Simulation summary

V3Ni20B6 (Fm-3m, No. 225) / PBE / magnetic moment 0.00 μB per atom
LiPF6 (R-3, No. 148), +3% biaxial strain parallel to (0001), zero out-of-plane strain / PBE / strain energy Es 1.458 meV atom⁻¹ / direction-averaged in-plane stress σip (positive for tension) 0.913 GPa
Nd2NiO4 (I4/mmm, No. 139) / CHGNet 0.3.0 (machine-learned potential) (remark: not the ground state) / volume 13.2 Å³ per atom [measured: volume 12.96 Å³/atom (diffraction)]
ZrSi2O6 (C222, No. 21), +2% axial strain in the [100] direction / PBE / volume 17.5 Å³ per atom
NbWAsP3 (Cm, No. 8) / PBEsol / volume 15.5 Å³ per atom
ordered ZnS0.6Se0.4 (I-4m2, No. 119) / PBEsol / mh* (harmonic average over directions) 0.321 m_e
HfGeZrTiO8 (I-4), +2.4% biaxial strain in the (001) plane / PET-MAD-S 1.6+D3(BJ) (machine-learned potential) / volume 10.8 Å³ per atom
hexagonal WC (P-6m2, No. 187) / PET-OMat-S (machine-learned potential) / compression modulus 377 GPa [measured: bulk modulus 443 GPa (α-WC)]
chalcopyrite BeGeP2, +3% axial strain in the [001] direction / PBEsol / strain energy Es 6.135 meV atom⁻¹ / σ (uniaxial, tension positive) 3.885 GPa
cubic perovskite SrNbO3 (Pm-3m, No. 221), (001) plane strained biaxially by -1% / LDA+SOC / calculated band gap 0.00 eV
MnGeS2 (C2/m, No. 12) / HSE06 / max. atomic spin moment ms 4.456 μB
ordered Sc0.25Al0.75N (Cm, No. 8), (100) plane strained biaxially by -1% / PBE / volume 11.4 Å³ per atom